Computed values

Task: estimate the LAK result for Na2LiAg3C6 (R32).
Answer: directional harmonic mean hole mass ⟨1/mh*⟩⁻¹ 1.509 m0 and median energy of optical excitations 6.046 eV

Q: What does r²SCAN give for intermetallic TiWNiCu (Pm)?
A: The calculated energy band gap is 0.00 eV.

Q: What does rMS-RPBEl give for intermetallic V7Rh (I4/mmm) (ε_biax = -3% in the (001) plane) (remark: doubtful: the average over energy may be far from the value at the Fermi level itself, and can even change the other way)?
A: The DOS within ~0.2 eV of EF is 0.848 states/eV per atom.

Q: What does GGA-PBEsol give for BePb3SSe3 (Cm)?
A: The bulk modulus B0 is 27 GPa.

Task: estimate the r2SCAN+D3(BJ) result for titanium tin platinum sulfide (TiSnPtS6) (R3) (ε_biax = -1% in the (0001) plane).
Answer: mean atomic volume 20.5 Å³/atom

Task: estimate the HSE result for ZrAgZn (P-62m) (+2.4% shear strain between [0001] and [1-100]).
Answer: calculated energy band gap 0.00 eV

Q: What does DD-r2SCANH give for Sr4PBr5 (C2/m)?
A: The calculated energy band gap is 3.86 eV.

Measurements on C4H6N4O3S2 (P-1) find a volume of 10.81 Å³/atom (100 K, diffraction).
Task: estimate the r2SCAN+D3(BJ)-ATM result for C4H6N4O3S2 (P-1).
Answer: mean atomic volume 10.6 Å³/atom

Task: estimate the r²SCAN result for cubic perovskite TlNiF3 (Pm-3m).
Answer: formation enthalpy -2.14 eV atom⁻¹

Q: What does r2SCAN+D3(BJ) give for Cu3AsSe4 (P-43m)?
A: The DOS within ~0.2 eV of EF is 0.369 states/eV per atom.

Q: What does r²SCAN give for HfTiAg10 (I4/mmm) (+1% uniaxial strain along [001], other dimensions held)?
A: The DOS within ~0.4 eV of EF is 0.555 states/eV per atom, the strain energy is 0.808 meV/atom and the axial stress under uniaxial loading (tensile positive) is 1.299 GPa.

Task: estimate the optB86b-vdW result for CrNi3 (Pmmm) (+1.5% biaxial strain in the (001) plane, other dimensions held).
Answer: ⟨vF⟩ 2.386 10⁵ m/s, spin polarization near EF 2.41 % and largest on-site spin moment 0.138 μ_B

Q: What does GGA-PBEsol give for strontium calcium niobium oxide (SrCaNb2O6) (Pmn21)?
A: The mean atomic volume is 12.5 Å³/atom.

Q: What does GGA-PBEsol give for intermetallic TiCo4Ni (F-43m)?
A: The lowest optical phonon frequency at Γ (imaginary shown as negative) is 59.30 cm⁻¹.

Task: estimate the TM result for intermetallic BaSrPt2Pb6 (Amm2).
Answer: calculated energy band gap 0.00 eV

Q: What does GGA-PBEsol give for Al6BAs7 (R3m) (ε_biax = +2.25% in the (0001) plane, all other strains zero) (remark: doubtful: the gap is so narrow that the bands may be inverted)?
A: The electron effective mass m* is 0.07 m0.

Task: estimate the GGA-PBEsol result for zirconium cobalt phosphide (ZrCo6P4) (P-6m2) (ε_biax = +2.4% in the (10-10) plane).
Answer: mean atomic volume 11.5 Å³/atom

Q: What does GGA-PBEsol give for LaMg2SbO6 (R3)?
A: The electron effective mass m* is 0.45 m0.

Task: estimate the HSE result for iridium boride (IrB) (Cmcm) (ε_biax = -1.5% in the (010) plane).
Answer: mean atomic volume 10.9 Å³/atom

Q: What does r²SCAN give for intermetallic Ca3ScAu4 (P4/mmm) (ε_biax = -3% in the (001) plane)?
A: The mean atomic volume is 21.8 Å³/atom.

Task: estimate the vdW-DF3-opt1 result for sodium cadmium gallium oxide (NaCd2GaO4) (I-42m).
Answer: calculated energy band gap 0.94 eV

Q: What does r2SCAN+rVV10 give for barium silver silicide (BaAg2Si) (R3m)?
A: The mean atomic volume is 25.4 Å³/atom.

Task: estimate the PET-OMat-S (machine-learned potential) result for barium gold phosphide (Ba3Au2P4) (C2/m).
Answer: lowest optical phonon frequency at Γ (imaginary shown as negative) 37.84 cm⁻¹

Q: What does PBEsol+DMFT give for intermetallic HfCoNi4 (F-43m)?
A: The maximum dynamically screened moment of a d shell in the paramagnetic state is 1.536 μ_B and the max. instantaneous d moment is 1.813 μ_B.